Computed values

At the PBEsol level, a (010) slab of ordered Sc₀.₅In₀.₅N (t ≈ 9 Å, outermost Sc atoms replaced with Y) shows an electron affinity of 2.14 eV. According to PBE, the (010) surface of YAl₃N₄ [Cm] (film 6.6 angstroms in thickness) has an electron affinity of 2.38 eV. At the PBEsol level, the neutral selenium vacancy (site 2 of 4) in a sheet of BiSb₃Se₄Te₂ (supercell size: 20 atoms) shows an electron affinity of 4.58 eV. According to PBEsol, the (100) surface of β-Ga2O3 [C2/m] (11.9 Å film) has an electron affinity of 4.87 eV. In experiments on it, the electron affinity is 4 eV (single crystal, (100) face, photoemission spectroscopy). According to r2SCAN+rVV10, the (112̄0) surface of MgZrN₂ [R3̄m] (film 6.4 angstroms in thickness) has an electron affinity of 2.17 eV. According to HSEsol, the (110) surface of rock-salt SrTe [Fm3̄m] (film 9.4 angstroms in thickness) has an electron affinity of 2.38 eV. Measurements on SrTe (Fm-3m) find an electron affinity of 2.4 eV (temperature dependence of conductivity and thermionic emission). According to RPBE, the (100) surface of HfSnS₄ [P2₁] (film 6.2 angstroms in thickness) has an electron affinity of 4.91 eV. According to PBE0@PBE, the (010) surface of MgSn₂O₃ [P2₁/m] (film 8.0 angstroms in thickness) has an electron affinity of 2.58 eV. According to HSE06@PBE, an isolated sheet of As₂S₃ has an electron affinity of 3.05 eV. At the PBEsol level, the (010) surface of ordered Cd₀.₅Zn₀.₅Se [Pmc2₁] (film 21.6 angstroms in thickness) shows an electron affinity of 4.48 eV. According to PBEsol, the (110) surface of zinc-blende SiGe [F-43m] (9.8 Å film, hydrogen-capped) has an electron affinity of 3.49 eV. At the HSE06@PBE level, the (110) surface of rock-salt CaO [Fm3̄m] (film 8.6 angstroms in thickness) shows an electron affinity of 1.36 eV. When CaO (Fm-3m) is measured, the electron affinity is 1 eV. At the PBE level, the (110) surface of cubic InN (film 5.3 angstroms in thickness) shows an electron affinity of 4.51 eV. In the lab, InN (P63mc) shows an electron affinity of 5.8 eV. At the PBEsol level, the (0001) surface of β-Sn₃N₄ (film 6.9 angstroms in thickness) (remark: doubtful: the cells may differ in a second way, such as a distortion that only some of them made, so their differences needn't come from the stated change) shows an electron affinity of 5.07 eV. According to HSE06@PBE, an isolated sheet of LuTlAsCl [R3m] (layer count 2) (remark: doubtful) has an electron affinity of 3.54 eV. According to LDA, the (11-20) surface of CdHgSeTe [P3m1] (4.5 Å film) has an electron affinity of 4.01 eV.